Band gap: theory against experiment

CeRhSi2 (Cmcm)
- calculated, r2SCAN+rVV10: 0.00 eV
- calculated, r²SCAN: 0.00 eV
- measured: 0 eV (a metal, no gap)

AgBiP2Se6 (R-3)
- calculated, DFT-LDA: 1.16 eV
- calculated, GGA-PBEsol: 1.14 eV
- calculated, r²SCAN: 1.70 eV
- calculated, HSE06 with spin-orbit coupling, on the r2SCAN+rVV10 structure: 1.59 eV
- calculated, an optimally tuned hybrid with spin-orbit coupling, on the r2SCAN+rVV10 structure: 1.79 eV
- calculated, optB88-vdW: 1.07 eV
- calculated, HSE: 2.05 eV
- calculated, GGA-PBE: 1.29 eV
- measured: 1.6 eV (an indirect gap, at 20 K, by optical transmission, on a thin flake)
- measured: 1.44 eV (single crystal, optical transmission)
- measured: 1.4 eV (powder, 295 K, diffuse reflectance)

La2Mo3O12 (C2/c)
- calculated, HSE: 5.10 eV
- calculated, r2SCAN+U: 4.07 eV
- calculated, DD-r2SCANH with spin-orbit coupling: 6.24 eV
- calculated, r²SCAN: 4.03 eV
- calculated, PBE0: 5.87 eV
- calculated, r2SCANh: 4.95 eV
- measured: 3.6 eV (crystalline La2Mo3O12 with isolated MoO4 tetrahedra, powder, diffuse reflectance)

MgCl2 (R-3m)
- calculated, HSE06+D3: 7.06 eV
- measured: 9.2 eV
- measured: 7.5 eV (estimated from Cl K X-ray emission and absorption spectra)

Cu2GeSe3 (Cc)
- calculated, AM05: 0.00 eV
- calculated, GGA-PBE: 0.00 eV
- calculated, PBE+D3(BJ): 0.00 eV
- calculated, HSE: 0.46 eV
- calculated, vdW-DF2: 0.00 eV
- calculated, DFT-LDA: 0.00 eV
- calculated, GGA-PBEsol: 0.00 eV
- calculated, r²SCAN: 0.07 eV
- measured: 0.81 eV (300 K, optical absorption edge)

Li2SrTa2O7 (I4/mmm)
- calculated, GW (G₀W₀@PBE): 3.65 eV
- calculated, TPSS: 2.27 eV
- calculated, an optimally tuned hybrid with spin-orbit coupling: 4.35 eV
- calculated, DFT-LDA: 2.06 eV
- calculated, r²SCAN: 2.71 eV
- calculated, GGA-PBE: 2.23 eV
- calculated, mBJ: 3.61 eV
- calculated, GGA-PBEsol: 2.12 eV
- measured: 3.9 eV (powder, diffuse reflectance)

C15 ThRu2
- calculated, r²SCAN: 0.00 eV
- calculated, DFT-LDA: 0.00 eV
- calculated, GGA-PBEsol: 0.00 eV
- calculated, GGA-PBE: 0.00 eV
- calculated, HSE: 0.00 eV
- calculated, AM05: 0.00 eV
- calculated, WC: 0.00 eV
- calculated, r2SCAN+rVV10: 0.00 eV
- measured: 0 eV (a metal, no gap)

K2PdBr4 (P4/mmm)
- calculated, GGA-PBE: 1.16 eV
- calculated, HSE06@PBE: 2.58 eV
- calculated, GGA-PBEsol: 1.15 eV
- calculated, HSE: 2.49 eV
- calculated, GW (G₀W₀@PBE): 3.30 eV
- calculated, PBE0: 3.26 eV
- calculated, rSCAN: 1.38 eV
- calculated, r²SCAN: 1.40 eV
- measured: 1.82 eV (optical gap, single crystal, 8 K, optical absorption)